Task: estimate the HSE06 result for chalcopyrite zinc tin arsenide.
Answer: volume 25.5 Å³ per atom
Experiment gives it a volume of 25.04 Å³/atom (diffraction).

Q: What does r²SCAN give for ZnSc2GeS6 [P21/c]?
A: The formation energy is -1.38 eV per atom.

Task: estimate the r²SCAN result for HfMg₂N₃ [C2/m, no. 12].
Answer: density 6.77 g/cm³, energy above competing phases 170 meV/atom, cohesive energy 5.23 eV/atom and states at Fermi level 0.50 per eV per atom

Task: estimate the r²SCAN result for Ag15Cd4O20 [R3].
Answer: shear modulus 18 GPa and Young's modulus 52 GPa